First-principles data

Formula & Symmetry & Case & Theory & Remark & Result & experiment \\
\hline
rhombohedral ZnHgSeTe & #160 & biaxial ε_∥ = -1.2%, (0001) plane & GGA-PBE & - & strain normal to the (0001) plane 0.826 % & - \\
tetragonal WHfTe8 & #89 & -2.25% biaxial strain parallel to (001), zero out-of-plane strain & GGA-PBE & doubtful & energy relative to the unstrained cell 9.541 meV/atom & - \\
tetragonal Ru2ScKO6 & #121 & - & WC & - & calculated band gap 0.00 eV & - \\
tetragonal SnTi2Ba3O9 & #123 & biaxial ε_∥ = +2.4%, (100) plane & GGA-PBE & - & volume 14.0 Å³ per atom & - \\
rhombohedral SnSrO3 & #148 & uniaxial [0001] strain of -3% & PBE+D3 & - & volume 15.0 Å³ per atom & unstrained SnSrO3 (Pnma): volume 13.07 Å³/atom (diffraction) \\
trigonal Ga2InSbAs2 & #156 & - & LDA & - & shear modulus (Hill average) 32.56 GPa; Young's modulus (Hill average) 83.06 GPa; elastic constant C11 109.3 GPa; elastic constant C12 40.65 GPa; elastic constant C13 33.23 GPa; elastic constant C33 122.5 GPa & - \\
sulvanite Cu3NbS4 & P-43m & - & HSE & - & calculated band gap 2.69 eV & - \\
2H delafossite InCuO2 & - & - & GGA-PBE & - & calculated band gap 0.42 eV & - \\
monoclinic AlNi & #12 & biaxial ε_∥ = +2%, (010) plane & GGA-PBEsol & - & volume 12.5 Å³ per atom & unstrained AlNi (Pm-3m): volume 11.96 Å³/atom (diffraction) \\
4H-SiC & #186 & biaxial ε_∥ = -0.8%, (0001) plane & GGA-PBEsol & - & lattice constant a 3.055 Å; lattice constant c 10.10 Å; density 3.263 g/cm³; mean distance to the nearest neighbour 1.874 Å; shortest distance from Si to its first shell of neighbours 1.873 Å; longest distance from Si to its first shell of neighbours 1.893 Å & unstrained SiC (4H, P63mc): a = 3.081, c = 10.085 Å, density 3.22 g/cm³ (298 K, from lattice parameters) \\
gray selenium (Se) & - & uniaxial [0001] strain of -2% & optB88-vdW & - & electron effective mass 0.15 electron masses & - \\
BaSrHf2O6 & P4/mmm & at 3 GPa & LDA & - & calculated smallest direct gap 3.706 eV & - \\
trigonal HfMgCu2Se4 & #164 & - & PET-OMat-S (machine-learned potential) & - & volume 24.0 Å³ per atom & - \\
tetragonal InBAs2 & #115 & - & PET-OMat-S (machine-learned potential) & - & elastic constant C44 43.01 GPa; Poisson's ratio (Hill average) 0.298; Vickers hardness (empirical estimate) 5.227 GPa; longitudinal speed of sound in a polycrystal 4.689 km/s; transverse speed of sound in a polycrystal 2.514 km/s; elastic Debye temperature 303.6 K & - \\
rhombohedral Cd5Hg2S6Te & #160 & - & PET-OMat-S (machine-learned potential) & without LO-TO splitting & highest zone-center phonon 280 cm⁻¹ & - \\
monoclinic VMn2BiO7 & #8 & - & LAK & - & magnetic moment 0.73 μB per atom & - \\
Ta2O5 & Pmmn & -1.5% biaxial strain in the (001) plane, other dimensions held & GGA-PBE & - & mean distance to the nearest neighbour 1.902 Å; shortest distance from O to its first shell of neighbours 1.868 Å; longest distance from O to its first shell of neighbours 2.189 Å & - \\
trigonal CrWN2 & #156 & in the WMoN2 lattice & WC & - & magnetic moment 0.47 μB per atom & - \\
trigonal GaAl2P2As & #156 & uniaxial [11-20] strain of +2% & GGA-PBE & - & energy relative to the unstrained cell 3.090 meV/atom; uniaxial stress, positive in tension 2.299 GPa & - \\
cubic Al2Y & #227 & - & GGA-PBEsol & - & formation energy -0.56 eV per atom & formation enthalpy -151 kJ/mol (298 K) \\
monoclinic ordered Hf0.5Zr0.5O2 & #11 & +6.75% shear deformation between [100] and [010] & GGA-PBE & doubtful & hole mass (harmonic mean over directions) 1.290 m_e & - \\
rock salt ZrN & - & biaxial ε_∥ = +0.8%, (001) plane & WC & without LO-TO splitting & highest zone-center phonon 497 cm⁻¹ & - \\
tetragonal Nb4TlO5F & #123 & - & r²SCAN & - & formation energy -2.38 eV per atom & - \\
cubic K2SeBr6 & #225 & biaxial ε_∥ = -0.5%, (001) plane & GLLB-SC & - & electron effective mass 0.37 electron masses & - \\